* trigonal Pb5Ge3O11 (lead germanate) in P3, #143: LAK a-axis lattice constant 10.424 angstrom, lattice constant c 10.889 angstrom; vs expt.: a = 10.19, c = 10.624 Å (ferroelectric, trigonal P3)
* eta-AuSn4 in Ccce, #68: r²SCAN+D3 a-axis lattice constant 6.533 angstrom, cell length b 11.772 angstrom, lattice constant c 6.493 angstrom; vs expt.: a = 6.547, b = 11.757, c = 6.496 Å (X-ray diffraction, on the paper's own axes)